As measured, unstrained SnCa3O (Pm-3m) has a volume of 22.59 Å³/atom (diffraction). Calculations on antiperovskite SnCa₃O (space group No. 221) (-0.75% biaxial strain in the (111) plane) with B1WC yield a V/N of 21.6 Å³ per atom.
With PET-MAD-S 1.6 (machine-learned potential), we obtain for CuAu-ordered AlGaAs₂ (space group No. 115) a V/N of 22.9 Å³ per atom.
With r2SCAN+rVV10, we obtain for CoTeI (space group No. 59) a V/N of 26.3 Å³ per atom.
With GGA-PBEsol, we obtain for Sn₄SSe₂Te (space group No. 160) a V/N of 26.7 Å³ per atom.
Calculations on Ag₂Mg₂Ca (space group No. 139) (+1% biaxial strain in the (100) plane) with PET-OMat-S (machine-learned potential) yield a V/N of 23.8 Å³ per atom.
With BEEF-vdW, we obtain for CdHg3O4 (space group Pm) a V/N of 17.0 Å³ per atom.
With SCAN+rVV10, we obtain for RhLiTe₂ (space group No. 164) a V/N of 21.2 Å³ per atom.
With PET-OMat-S (machine-learned potential), we obtain for PtIrNiNb (space group No. 47) a V/N of 14.6 Å³ per atom.
Calculations on AlBN₂ (space group No. 26) (-0.5% biaxial strain in the (001) plane) with r²SCAN yield a V/N of 8.0 Å³ per atom.
With HSE06, we obtain for Au₃Ba₂Ge (space group No. 25) a V/N of 28.3 Å³ per atom.
With GGA-PBEsol, we obtain for NiZr₂Si (space group No. 11) a V/N of 17.0 Å³ per atom.
With GGA-PBEsol, we obtain for Zn₂MgF₆ (space group No. 162) (at 4 GPa) a V/N of 10.8 Å³ per atom.
With HSE06, we obtain for MgLaPdSi2 (space group I-4m2) a V/N of 19.2 Å³ per atom.
With optB86b-vdW, we obtain for YPt6B2 (space group P6/mmm) a V/N of 16.4 Å³ per atom.
Calculations on WSi (space group No. 129) with OFR2 yield a V/N of 13.9 Å³ per atom.
Experiment gives NbSe2 (P63/mmc) a volume of 21.44 Å³/atom (diffraction). Calculations on NbSe₂ (space group No. 194) with r²SCAN yield a V/N of 25.6 Å³ per atom.